Computed values

r2SCAN+rVV10 run on ScInN2 in P3m1 finished: computed band gap Eg = 1.14 eV
HSE06+D3 run on Sn6H16O4P2 in P-1 finished: unit-cell parameter a = 5.716 angstrom, b-axis lattice constant = 7.525 angstrom, cell length c = 11.35 angstrom, density = 3.109 g/cm³, avg. NN distance rNN = 1.557 angstrom, smallest first-neighbour distance of tin = 1.696 angstrom
rev-vdW-DF2 run on BTe in Fmm2, +3.38% shear strain between [010] and [100] (remark: doubtful) finished: harmonic mean of the directional hole effective masses = 0.285 m_e
PET-OMAD-S (machine-learned potential) run on PtSi in C2/m finished: volume per atom = 15.6 Å³/atom; vs measured: PtSi (Pnma): volume 14.95 Å³/atom (diffraction)
r²SCAN run on monoclinic MgTaO2 in C2/m finished: volume per atom = 10.0 Å³/atom
TPSS run on hexagonal Bi2Si3O9 in P6_3/m, under an applied pressure of 8 GPa finished: electron effective mass = 1.07 m_e
r²SCAN run on tetragonal Rb2CaMgSb2 in P-4m2, under uniaxial strain of +1% in the [001] direction finished: total energy per atom referenced to zero strain = 0.279 meV atom⁻¹, σ (uniaxial, tension positive) = 0.252 GPa
GGA-PBEsol run on hexagonal Zn3S2Se in P6_3mc finished: lowest zone-center optical phonon frequency (negative if imaginary) = 31.21 cm^-1, mean high-frequency relative permittivity = 6.411, n∞ (orientational average) = 2.532